DFT results

We ran r²SCAN on Ti2W [P-3m1] and found that its volume per atom is 16 Å³ per atom.
When Ti2NbFe2Pd intermetallic [I4/mmm, no. 139] is calculated with HSE06, the volume per atom is 14 Å³ per atom.
We ran r²SCAN on 4H-ZnS [P63mc] (-1.2% uniaxial strain along [11-20]) and found that its volume per atom is 19 Å³ per atom. Measurements on unstrained ZnS (4-layer polytype, P63mc) find a volume of 19.81 Å³/atom (diffraction).
We ran PBEsol on CsK3H4 (cesium potassium hydride) [I4/mmm, no. 139] (+0.8% biaxial strain in the (001) plane) and found that its volume per atom is 25 Å³ per atom.
We ran r²SCAN on MgCdSeTe [R3m] and found that its volume per atom is 31 Å³ per atom.
We ran HSE06 on Hf4Mo intermetallic [I4/m, no. 87] and found that its volume per atom is 21 Å³ per atom.
When B2CS [I-42d] is calculated with sX-LDA, the volume per atom is 9 Å³ per atom.
When MgCdO2 [R-3m] (+2% biaxial strain in the (0001) plane) is calculated with rev-vdW-DF2, the volume per atom is 12 Å³ per atom.
When monoclinic copper germanium sulfide [Cc, no. 9] (-0.8% uniaxial strain along [001]) is calculated with PBEsol, the volume per atom is 18 Å³ per atom.
We ran HSE06 on Ta2W2Ru intermetallic [P-1, no. 2] and found that its volume per atom is 16 Å³ per atom.
We ran HSE06 on Cs2LiMoF6 (cesium lithium molybdenum fluoride) [Fm-3m, no. 225] and found that its volume per atom is 17 Å³ per atom.
When Mg2CdHg4S7 (magnesium cadmium mercury sulfide) [R3m, no. 160] (+1% biaxial strain in the (0001) plane) is calculated with AM05, the volume per atom is 25 Å³ per atom.
We ran PBEsol on Zr3RhZn3Ge2 (zirconium rhodium zinc germanide) [P-62m, no. 189] and found that its volume per atom is 17 Å³ per atom.
When NbS (niobium monosulfide) [P-6m2, no. 187] (-1% biaxial strain in the (10-10) plane) is calculated with r²SCAN, the volume per atom is 15 Å³ per atom. Experimentally, unstrained NbS (P-6m2) has a volume of 15.55 Å³/atom (diffraction).
We ran PET-OMat-S (machine-learned potential) on Zr2N [I41/amd] (+3% biaxial strain in the (001) plane) and found that its volume per atom is 17 Å³ per atom.
When CdHgTe2 [P-4m2] is calculated with PET-OMat-S (machine-learned potential), the volume per atom is 37 Å³ per atom.